Crystal; Symmetry; Case; Method; Remark; top zone-centre optical mode [cm^-1]; measured
orthorhombic silicon disulfide; -; -1.5% uniaxial strain parallel to [100]; r2SCAN+D3(BJ); without LO-TO splitting; 626; unstrained SiS2 (bulk chain structure of edge-sharing tetrahedra, Ibam): highest zone-centre phonon 630 cm⁻¹ (Raman)
La₂Au₄Zn₂GaSn; #21; -; r2SCAN; without LO-TO splitting; 188; -
TiMoN2; Pnnm; -; PET-MAD-S 1.6 (machine-learned potential); without LO-TO splitting; 541; -
BaSiO3; R-3m; -4.5% uniaxial strain along [1-100], other dimensions held; PBEsol; without LO-TO splitting; 828; -
HfAu2; P6/mmm; -; HISS; without LO-TO splitting; 169; -
Zn2ZrTiO6; R3; -; PBE0+SOC; without LO-TO splitting; 774; -
ZrRuRhZn; #47; -; SevenNet-l3i5 (machine-learned potential); without LO-TO splitting; 233; -
zincblende aluminum phosphide; #216; [110]–[001] shear strain: +4.5%; PBEsol; without LO-TO splitting; 438; unstrained AlP (zincblende, F-43m): zone-centre TO phonon 54.5 meV